First-principles data

formula & space group & system & functional & remark & result & experiment \\
\hline
MgZnSSe & P3m1 & (11-20) surface, 10.1 Å film & DFT-LDA & - & electron affinity 3.9 eV & - \\
LaSe & - & (110) film, about 8 Å thick & DFT-LDA & - & density of states within about 0.2 eV of the Fermi level 0.657 states/eV per atom & - \\
V3CN2 & P-3m1 & - & DFT (PBE) & - & density of states within about 0.4 eV of the Fermi level 0.737 states/eV per atom & - \\
TiNbC2 & R-3m & (10-10) surface, 4.5 Å film & DFT (PBEsol) & - & mean distance to the nearest neighbour 2.025 Å; distance between the film's outermost nuclei 3.391 Å; shortest distance between two atoms 2.001 Å & - \\
KYF4 & R-3m & (11-20) surface, 5.9 Å film & DFT-LDA & - & calculated smallest direct gap 6.508 eV & - \\
ordered Bi2Se0.5Te2.5 & Pm & 2D sheet, 1 layer & PBE0@PBE & - & calculated smallest direct gap 2.468 eV & - \\
rock-salt ZnO & Fm-3m & (110) surface, 6.0 Å film & DFT (r2SCAN) & - & ionization potential 5.3 eV & ZnO (P63mc): ionisation energy 8 eV (approximate) \\
magnesium tin oxide (MgSn2O3) & P21/m & (0 1 0) surface, 4.0 Å film & DFT (PBEsol) & - & ionization potential 4.8 eV & - \\
SnGe5 & P3m1 & In substituting for Sn, 1 in 4 & DFT-LDA & - & substitution energy 0.2 eV & - \\
niobium monophosphide (NbP) & I41md & (1 1 0) surface, 4.7 Å film & DFT (PBE) & - & calculated band gap 0.0 eV & bulk NbP (non-centrosymmetric tetragonal, I41md): band gap 0 eV (metallic, no gap) \\
rock-salt ZrN & Fm-3m & (001) surface, 4.6 Å film & DFT-LDA & doubtful: it includes the strain energy of another functional's geometry & surface energy 1.9 J/m² & - \\
Ge2SiN4 & P21/m & (010) surface, 7.5 Å film & DFT (PBE) & - & electron affinity 4.8 eV & - \\
ordered In0.5Ga0.5N & Cm & neutral Ga interstitial, 36-atom cell, from the pure elements & DFT (r2SCAN) & - & defect formation energy 6.0 eV & - \\
copper indium selenide (CuIn5Se8) & F-43m & neutral Cu antisite on the Se site (next to 1 Cu and 3 In), 28-atom cell, from the pure elements & PET-OMAD-S (machine-learned potential) & - & defect formation energy 2.8 eV & - \\
scandium copper indium oxide (ScCu2InO4) & P-3m1 & N substituting for O (site 1 of 2), 1 in 16 & DFT (PBEsol) & - & net spin moment of the cell 0.999 μB; largest spin moment on one atom 0.199 μB & - \\
Mn2CoPd & P4/mmm & (110) surface, 6.2 Å film & DFT (PBEsol) & - & net moment 2.2 μB per atom & - \\
AuSn4 intermetallic & - & thin film exposing the (001) face, about 10 Å thick & revPBE & - & work function 4.2 eV & - \\
MgCu2-type BaPd2 & - & Au substituting for Pd, 1 in 16 & DFT (PBEsol) & - & substitution energy 0.0 eV & - \\
ordered In0.75Ga0.25Te0.25Se0.75 & P3m1 & - & r2SCAN+D4 & - & calculated widest gap near the Fermi level 0.332 eV; calculated gap between filled and empty levels 0.332 eV & - \\
yuanjiangite (AuSn) & - & (10-10) surface, 3.8 Å film & DFT (PBE) & - & mean distance to the nearest neighbour 2.796 Å; distance between the film's outermost nuclei 1.942 Å; shortest distance between two atoms 2.796 Å & - \\
K2SbNbO6 & Pmm2 & Na substituting for K, 1 in 8 & DFT (r2SCAN) & - & lattice constant a 3.972 Å; lattice constant b 7.917 Å; lattice constant c 4.001 Å; mean distance from the doped site to its 12 nearest neighbours 2.789 Å; change in volume per atom -0.523 % & - \\
TaVN2 & P-6m2 & (11-20) surface, 5.7 Å film & DFT (PBE) & - & density of states within about 0.2 eV of the Fermi level 0.748 states/eV per atom & - \\
PbSnTe2 & P4/mmm & (110) surface, 6.4 Å film & DFT (r2SCAN) & - & calculated band gap 1.0 eV & - \\
Al6As5P & P31m & - & DFT (PBE) & - & energy of formation -0.5 eV per atom & - \\
pyrite-type palladium diselenide & - & S substituting for Se, 1 in 16 & DFT (r2SCAN) & - & lattice constant a 6.219 Å; mean distance from the doped site to its 4 nearest neighbours 2.492 Å; change in volume per atom -0.832 % & - \\
SnSi4CGe4 & Imm2 & - & DFT (PBE) & - & lowest optical phonon at the zone centre (negative if imaginary) 46.66 cm⁻¹ & - \\
Al2SbAs & P-4m2 & - & PBE+D3(BJ) & doubtful: it includes the strain energy of another functional's geometry & energy of formation -0.2 eV per atom & - \\
gallium scandium aluminum phosphide (Ga4Sc3AlP8) & Fmm2 & - & SCAN & doubtful: it includes the strain energy of another functional's geometry & energy of formation -0.7 eV per atom & - \\
calcite-type gallium orthoborate & R-3c & Zn substituting for B, 1 in 8 & SevenNet-l3i5 (machine-learned potential) & - & substitution energy 5.6 eV & - \\
Hg2SiO4 & Fddd & neutral vacant O site, 28-atom cell, from the pure elements & DFT (r2SCAN) & doubtful: it includes the strain energy of another functional's geometry & defect formation energy 3.5 eV & - \\
B2 muriate of potash & - & - & HSE06@PBE & - & calculated smallest direct gap 6.357 eV & KCl (rock salt, Fm-3m): band gap 8.7 eV (mostly low-temperature values) \\
aluminum(III) oxide (Al2O3) & Pbcn & (0 1 0) surface, 7.2 Å film & PBE+D3(BJ) & - & calculated band gap 2.4 eV & bulk Al2O3 (α, R-3c): band gap 8.8 eV (direct) \\